Q: What does LC-ωPBE give for AlVTe2O8 (P21/c) (on the r2SCAN+rVV10 structure)?
A: The theoretical band gap E_g is 9.2 eV.
In the lab, it shows a band gap of 2.9 eV (UV-vis diffuse reflectance).

Q: What does B3LYP give for CePt2 (Fd-3m)?
A: The local spin moment on Ce is 1.02 Bohr magnetons.